DFT results

| compound | space group | system | theory | result | experimental value |
|---|---|---|---|---|---|
| Sc₂Ti₂MoAl₃ intermetallic | I-4m2 | - | PBEsol | density of electronic states g(E) within roughly 0.2 eV on either side of the Fermi level 0.614 states/eV per atom | - |
| Y₂Hf₂Rh₃ intermetallic | R-3m | - | HSE06 | density of electronic states g(E) within roughly 0.2 eV on either side of the Fermi level 0.286 states/eV per atom | - |
| IrCuC₄ (iridium copper carbide) | Cmmm | at the lattice parameters of IrCuO₄ | r2SCAN | density of electronic states g(E) within roughly 0.2 eV on either side of the Fermi level 0.368 states/eV per atom | - |
| Ru2NiPdSi2 | P4/mmm | - | HSE06 | density of electronic states g(E) within roughly 0.2 eV on either side of the Fermi level 0.426 states/eV per atom; shear modulus (VRH average) 83.76 GPa; E_Hill 221.9 GPa; C11 313.7 GPa; C12 174.9 GPa; C13 147.6 GPa | - |
| Zr₄Nb₄Mo intermetallic | I4/mmm | - | PBEsol | density of electronic states g(E) within roughly 0.2 eV on either side of the Fermi level 1.481 states/eV per atom | - |
| CsCl-type YZn | - | - | rev-vdW-DF2 | density of electronic states g(E) within roughly 0.2 eV on either side of the Fermi level 1.153 states/eV per atom; average band velocity magnitude at EF 2.923 10⁵ m/s; shear modulus (VRH average) 33.54 GPa; E_Hill 85.60 GPa; C11 93.05 GPa; C12 48.99 GPa | C11 = 99.7 GPa (single crystal, single-crystal measurement), C12 = 46.5 GPa (single crystal, single-crystal measurement) |
| Ti3S2SeTe3 | R3 | - | rev-vdW-DF2 | density of electronic states g(E) within roughly 0.2 eV on either side of the Fermi level 0.485 states/eV per atom | - |
| Au₂GaPb₂ intermetallic | Cmc2₁ | -0.75% strain applied along the [100] axis | PBEsol | density of electronic states g(E) within roughly 0.2 eV on either side of the Fermi level 0.308 states/eV per atom; energy difference ΔE with respect to the unstrained lattice 0.266 meV per atom; uniaxial stress (tension positive) -0.368 GPa | - |
| diamond-cubic Ge | Fd-3m | - | LDA (VWN) | density of electronic states g(E) within roughly 0.2 eV on either side of the Fermi level 0.025 states/eV per atom | - |
| RhPt₃Cu₂Al₃ intermetallic | Pmm2 | - | vdW-DF | density of electronic states g(E) within roughly 0.2 eV on either side of the Fermi level 0.432 states/eV per atom | - |
| FeRhNi₄ intermetallic | Amm2 | - | BEEF-vdW | density of electronic states g(E) within roughly 0.2 eV on either side of the Fermi level 0.935 states/eV per atom; spin polarisation near the Fermi level -61.77 %; largest atomic spin magnetic moment 2.831 Bohr magnetons | - |
| Pd₃Co₇ intermetallic | C2/m | - | HSE03 | density of electronic states g(E) within roughly 0.2 eV on either side of the Fermi level 0.349 states/eV per atom; spin polarisation near the Fermi level -38.21 %; largest atomic spin magnetic moment 2.263 Bohr magnetons | - |